As measured, PuRb2Cl5 (Pnma) has a volume of 29.81 Å³/atom (diffraction).
Q: What does r2SCAN+rVV10 give for PuRb2Cl5 (Pnma)?
A: The volume is 29 Å3/atom.

Q: What does r2SCAN+U give for Mn3O2F4 (Pmn21)?
A: The volume is 12 Å3/atom.

Task: estimate the r2SCAN+rVV10 result for AlCuBr3Cl (P1).
Answer: volume 27 Å3/atom

Q: What does r2SCAN+rVV10 give for NiGe4 (P4/mmm)?
A: The volume is 17 Å3/atom.

Task: estimate the DFT-r2SCAN result for Mg3Ag4 (R-3).
Answer: volume 18 Å3/atom

Task: estimate the DFT-r2SCAN result for Zn2LiRb3F8 (P-3m1).
Answer: volume 16 Å3/atom

Task: estimate the r2SCAN+rVV10 result for Tl4TmBi3S8 (R-3m).
Answer: volume 26 Å3/atom

Q: What does r2SCAN+U give for CrCaBaF7 (P21/c)?
A: The volume is 14 Å3/atom.

Task: estimate the r2SCAN+rVV10 result for FrCl (Fm-3m).
Answer: volume 44 Å3/atom

Task: estimate the DFT-r2SCAN result for YMg3Au2 (Pmc21).
Answer: volume 21 Å3/atom

Q: What does DFT-r2SCAN give for NiNb4Ge (P4/mcc)?
A: The volume is 16 Å3/atom.

Q: What does r2SCAN+rVV10 give for Ga2SrBr4 (C2/m)?
A: The volume is 31 Å3/atom.

Task: estimate the DFT-r2SCAN result for ZnTiWO6 (P-31c).
Answer: volume 11 Å3/atom

Q: What does DFT-r2SCAN give for PtRuMoW (Pmmm)?
A: The volume is 15 Å3/atom.

Q: What does DFT-r2SCAN give for β-Mn-type Al2Mo3C?
A: The volume is 13 Å3/atom.

Task: estimate the r2SCAN+rVV10 result for CdAs2 (Pna21).
Answer: volume 27 Å3/atom

Q: What does DFT-r2SCAN give for Cm3CoAl3Ge2 (P-62m)?
A: The volume is 20 Å3/atom.

Q: What does r2SCAN+rVV10 give for K5O2I (Cmcm)?
A: The volume is 30 Å3/atom.

Q: What does DFT-r2SCAN give for Al2Ir2NiCrV2 (P-4m2)?
A: The volume is 13 Å3/atom.

Q: What does DFT-r2SCAN give for SnCuAsSe3 (P21/m)?
A: The volume is 24 Å3/atom.

Q: What does DFT-r2SCAN give for RhCo2Ta2 (P4/mbm)?
A: The volume is 14 Å3/atom.

Task: estimate the r2SCAN+rVV10 result for AuNaI6 (P-1).
Answer: volume 40 Å3/atom

Task: estimate the DFT-r2SCAN result for SnAu3Ca2 (Fmmm).
Answer: volume 23 Å3/atom

Experiment gives HgGdCsSe3 (Cmcm) a volume of 30.58 Å³/atom (153 K, diffraction).
Task: estimate the r2SCAN+rVV10 result for HgGdCsSe3 (Cmcm).
Answer: volume 31 Å3/atom